DFT results

Task: estimate the DFT (PBE) result for MgGeN2 (P3m1) (-0.5% biaxial strain in the (0001) plane).
Answer: atomic volume 12.2 Å³ per atom

Q: What does DFT (PBE) give for antiferrodistortive strontium titanate?
A: The G_VRH is 89.92 GPa and the modulus of elasticity (Hill average) is 228.8 GPa.
Measurements on SrTiO3 (Pm-3m) find a shear modulus of 116.8 GPa and a Young's modulus of 285 GPa.

Q: What does DFT-LDA give for PbSiC2 (Pmm2) (at a pressure of 0.5 GPa)?
A: The atomic volume is 14.7 Å³ per atom.

Task: estimate the DFT-LDA result for LiAu2CuSe2 (P-6m2) (remark: doubtful: it includes the strain energy of another functional's geometry).
Answer: ΔH_f -0.12 eV atom⁻¹

Task: estimate the r2SCAN meta-GGA result for TiO2-II (Pbcn) (-1.5% uniaxial strain along [001]).
Answer: atomic volume 10.2 Å³ per atom
When unstrained TiO2 (P42/mnm) is measured, the volume is 10.41 Å³/atom (diffraction).

Q: What does PBEsol+D3(BJ) give for AgCd2CCl (P4/mmm)?
A: The calculated E_g^dir is 0.758 eV.

Task: estimate the DFT (PBE) result for La4Co12Ge (Im-3m).
Answer: total magnetic moment per atom 0.72 Bohr magnetons per atom

Q: What does MACE-MPA-0 (machine-learned potential) give for Hf2ZrTiO8 (Pm) (-1.5% isotropic strain within the (001) plane)?
A: The atomic volume is 11.4 Å³ per atom.

Task: estimate the DFT (PBEsol) result for KAlTe2 (I4/mcm) (-2% isotropic strain within the (001) plane).
Answer: E_strain 3.783 meV atom⁻¹ and mean in-plane normal stress in the tension-positive convention -0.999 GPa

Task: estimate the PET-MAD-S 1.6 (machine-learned potential) result for ZnCd2F2Br4 (Pmmm).
Answer: maximum zone-centre vibrational frequency of the computational cell 583.5 1/cm and energy difference ΔE with respect to the I4/mmm ordered configuration -9.598 meV atom⁻¹

Task: estimate the EAM (force field) result for ordered W0.5Mo0.5Co3 (P4/mmm) (remark: without LO-TO splitting).
Answer: highest optical phonon frequency at Γ 299 1/cm

Task: estimate the PET-MAD-S 1.6 (machine-learned potential) result for LiSbS3 (R3c) (remark: without LO-TO splitting).
Answer: highest optical phonon frequency at Γ 334 1/cm

Task: estimate the DFT (PBEsol) result for ordered GaAs0.5Sb0.5 (Cm).
Answer: atomic volume 20.6 Å³ per atom

Task: estimate the DFT-LDA result for 8H-SiC (P63mc).
Answer: effective mass of electrons 0.38 m_0
Experiment gives SiC (α, P63mc) an electron mass of 0.6 m_e (averaged effective mass).

Q: What does RPBE give for BCT-zinc oxide (uniaxially strained by +2% along [001])?
A: The minimum optical phonon frequency ω_min at the Γ point (imaginary modes negative) is 34.98 1/cm.

Task: estimate the r2SCAN meta-GGA result for Na6TiMn2F18 (P-3m1).
Answer: calculated E_CBM − E_VBM over the mesh k-points only (may exceed the true E_g, taken as 0 if below 0.1 eV) 3.08 eV

Task: estimate the MACE-MPA-0 (machine-learned potential) result for PtIn2 (Fm-3m) (remark: without LO-TO splitting).
Answer: highest optical phonon frequency at Γ 130 1/cm

Q: What does DFT (PBEsol) give for Ba3Y2S6 (I4/mmm) (sheared by +3.38% between the [100] and [001] axes)?
A: The calculated band gap is 1.54 eV.

Task: estimate the DFT (PBEsol) result for HfScB2 (Pmc2_1).
Answer: atomic volume 12.8 Å³ per atom

Task: estimate the DFT-LDA result for ordered In0.5Al0.5N (I4_1/amd) (at a pressure of 9 GPa).
Answer: calculated band gap 1.53 eV
As measured, In0.5Al0.5N (alloy, wurtzite, P63mc) has an optical gap of 2.56 eV (film, sputtered on sapphire, degenerate n-type 10^20-10^21 cm-3, Burstein-Moss shifted).

Q: What does GW (G₀W₀@PBE) give for In2GaP3 (Imm2)?
A: The calculated E_g^dir is 1.562 eV.

Task: estimate the DFT (PBE) result for Mn2FeGe (Ama2) (uniaxially strained by -4.5% along [001]).
Answer: density of states within about 0.2 eV of the Fermi energy 0.765 states/eV per atom, spin polarization around the Fermi energy 9.04 %, largest on-site spin moment 1.730 μB, E_strain 22.57 meV atom⁻¹ and stress along the uniaxial loading direction (positive for tension) -14.44 GPa

Task: estimate the DFT-LDA result for FeCoB2 (Amm2).
Answer: density of states within about 0.2 eV of the Fermi energy 0.673 states/eV per atom, avg. Fermi velocity v_F 1.996 10⁵ m/s, spin polarization around the Fermi energy -31.95 % and largest on-site spin moment 0.834 μB

Task: estimate the PET-OMAD-S (machine-learned potential) result for InGa2Al3N6 (Cm) (+1% uniaxial strain along [001]).
Answer: atomic volume 11.6 Å³ per atom